{"compound": "rhombohedral BiMn2O6Sc", "space_group": "R3, #146", "method": "SevenNet-l3i5 (machine-learned potential)", "atomic volume [Å³ per atom]": 12}
{"compound": "hexagonal Ni2SbTi", "space_group": "P63/mmc, #194", "method": "SevenNet-0 (machine-learned potential)", "formation enthalpy [eV per atom]": -0.4}
{"compound": "cubic Li2PbSn", "space_group": "Fm-3m, #225", "system": "+1.5% [110]/[001] shear strain", "method": "PBE0", "computed energy gap [eV]": 0.0}
{"compound": "trigonal S5Se3Zn8", "space_group": "P3m1, #156", "method": "HSE06@PBE", "computed energy gap [eV]": 2.5}
{"compound": "hexagonal Ga3Hf3Ti2", "space_group": "P63/mcm, #193", "system": "(0001) in-plane biaxial strain of +1.2%", "method": "r²SCAN", "unit cell dimension a [angstrom]": 7.916, "c-axis lattice parameter [angstrom]": 5.411, "ρ [g cm⁻³]": 9.505, "avg. NN distance rNN [angstrom]": 2.740, "shortest Ti–neighbor distance in the first coordination shell [angstrom]": 2.706, "maximum distance from Ti to its first-shell neighbors [angstrom]": 2.775}
{"compound": "Sc3InB2N6", "space_group": "C2", "method": "PET-MAD-S 1.6 (machine-learned potential)", "remark": "without LO-TO splitting", "highest Γ-point phonon frequency [cm⁻¹]": 938}
{"compound": "cubic vanadium(IV) carbide", "system": "12 GPa", "method": "LDA", "remark": "without LO-TO splitting", "highest Γ-point phonon frequency [cm⁻¹]": 622}
{"compound": "tetragonal InRbTe2", "space_group": "I4/mcm, #140", "method": "LDA", "atomic volume [Å³ per atom]": 34}
{"compound": "hexagonal aluminium nitride", "space_group": "P63/mmc, #194", "method": "LDA", "atomic volume [Å³ per atom]": 14, "observed": "AlN (P63mc): volume = 10.43 Å³/atom (diffraction)"}
{"compound": "HfSeTe", "system": "sheet", "method": "PBE", "remark": "without LO-TO splitting", "highest Γ-point phonon frequency [cm⁻¹]": 203}
{"compound": "MgZn7O8", "space_group": "Pm", "system": "-0.5% uniaxial strain along [001]", "method": "PET-OMAD-S+D3(BJ) (machine-learned potential)", "atomic volume [Å³ per atom]": 12}
{"compound": "2H-tungsten(IV) selenide", "system": "under uniaxial strain of -2.4% in the [0001] direction", "method": "PBE+D3(BJ)", "remark": "without LO-TO splitting", "highest Γ-point phonon frequency [cm⁻¹]": 308, "observed": "unstrained WSe2 (P63/mmc): highest zone-centre phonon = 310 cm⁻¹ (resonant Raman scattering)"}